DFT-PBE predicts that orthorhombic InSbSe3 (Immm, no. 71) has a volume of 26.1 Å³/atom. PET-MAD-S 1.6 (machine-learned potential) predicts that tetragonal PbSnSeTe (P4/mmm, no. 123) (+1.2% shear, axes [110] and [001]) has a ΔE vs. the undeformed cell of 0.129 meV/atom and a τ of 0.122 GPa. DFT-PBEsol predicts that tetragonal ReMoS6 (P4/mmm, no. 123) (at 4 GPa) has a volume of 23.7 Å³/atom. DFT-PBE predicts that monoclinic Sc5Al3N8 (P2/m, no. 10) has a computed direct band gap of 0.486 eV. MACE-MPA-0 (machine-learned potential) predicts that cubic Au4PbBi (F-43m, no. 216) has a polycrystalline longitudinal elastic wave velocity vl of 2.581 km s⁻¹, a polycrystalline transverse sound velocity of 0.963 km s⁻¹ and a Debye temperature derived from elastic moduli of 115.3 K. DFT-PBEsol predicts that alpha-cristobalite-like carbon dioxide (remark: without LO-TO splitting) has an ω_max(Γ) of 1242 cm⁻¹. Measurements on CO2 (alpha-CO2 (cubic), Pa-3) find a highest zone-centre phonon of 2344 cm⁻¹ (film, 65 K, infrared transmission spectroscopy). DFT-PBEsol gives trigonal CuFe5Se6 (P-3m1, no. 164) (-3% [11-20] uniaxial strain) a near-Fermi-level density of states (DOS, window half-width ≈ 0.4 eV) of 0.981 states/eV per atom, a ΔE vs. the undeformed cell of 6.904 meV/atom and a uniaxial tensile stress (negative in compression) of -3.937 GPa. DFT-r2SCAN predicts that orthorhombic molybdenum trioxide (Pna2_1, no. 33) (+2.25% shear, axes [001] and [010]) has a computed direct band gap of 1.910 eV. When MoO3 (orthorhombic alpha-MoO3, Pnma) is measured, the smallest direct gap is 3.2 eV (nanostructure, diffuse reflectance spectroscopy). DFT-HSE06 predicts that a 2D sheet of indium monotelluride (biaxial strain ε∥ = +1%) has a valence band maximum below the vacuum level of 5.78 eV. SevenNet-l3i5 (machine-learned potential) predicts that tetragonal KLaIrO4 (I4mm, no. 107) has a Hill-averaged shear modulus GH of 47.94 GPa, an isotropic Young's modulus in the Voigt–Reuss–Hill (VRH) scheme of 127.2 GPa, a C11 of 216.6 GPa, a C12 of 48.08 GPa, a C13 of 82.98 GPa and a C33 of 246.4 GPa. PET-MAD-S 1.6 (machine-learned potential) predicts that CSi7 (P3m1) has a lowest zone-center optical phonon frequency (negative if imaginary) of 98.95 cm⁻¹. PET-OMAD-S (machine-learned potential) predicts that tetragonal RuIn3 (P4_2/mnm, no. 136) (-1.5% [001] uniaxial strain) has a volume of 21.9 Å³/atom. DFT-PBE predicts that orthorhombic AgCu3Ni2Sn2 (Amm2, no. 38) (at 12 GPa) has an a-axis length of 4.296 Å, a lattice constant b of 5.532 Å, a c of 9.184 Å, a calculated density of 9.940 g/cm³, an avg. NN distance rNN of 2.582 Å and a minimum distance from Cu to its nearest neighbors of 2.533 Å. DFT-PBE predicts that monoclinic Mg2Cd2Se3Te (Cm, no. 8) has a formation enthalpy of -0.86 eV atom⁻¹. DFT-r2SCAN predicts that trigonal CdZnS2 (P3m1, no. 156) (-3% biaxial strain parallel to (0001)) has a lowest zone-center optical phonon frequency (negative if imaginary) of 26.92 cm⁻¹, an average electronic part of the relative permittivity of 5.565 and a static refractive index n(0) averaged over directions of 2.359. DFT-PBEsol gives PtPdSi2 (Pmc21) (+1% biaxial strain in the (001) plane) an a-axis length of 3.576 Å, a lattice constant b of 6.070 Å, a c of 5.507 Å, a calculated density of 9.937 g/cm³, an avg. NN distance rNN of 2.427 Å and a minimum distance from Pt to its nearest neighbors of 2.415 Å. DFT-PBEsol gives monoclinic Fe2CoNiB2 (Cm, no. 8) an a-axis length of 7.035 Å, a lattice constant b of 4.159 Å, a c of 4.977 Å, a calculated density of 8.084 g/cm³, an avg. NN distance rNN of 2.092 Å and a conventional unit cell angle β of 134.9 degrees. PBE+D3(BJ) gives orthorhombic PTaF8 (Cmmm, no. 65) (remark: doubtful) a harmonic mean of the directional hole effective masses of 1.728 m_e. PET-OMat-S (machine-learned potential) gives monoclinic CoPt3Si4 (Pm, no. 6) (+0.5% biaxial strain parallel to (001)) a volume of 14.5 Å³/atom. DFT-PBEsol predicts that L12 NbCo3 has a C44 of 177.8 GPa. PBE+D3(BJ) predicts that trigonal TaMoS3Se (P3m1, no. 156) has a formation enthalpy of -0.98 eV atom⁻¹. SevenNet-0 (machine-learned potential) gives Pd2Ni2GeSi3 (Pm) (remark: doubtful: it relaxed to a cell whose proportions differ from the given one's by over 8%) a volume of 13.9 Å³/atom. MACE-MPA-0 (machine-learned potential) gives tetragonal LaYAl2O6 (P4/mmm, no. 123) (at 5 GPa) a volume of 10.4 Å³/atom. DFT-PBEsol gives tetragonal HfTi2VO8 (P-4m2, no. 115) (+1.2% biaxial strain parallel to (001)) a volume of 11.8 Å³/atom.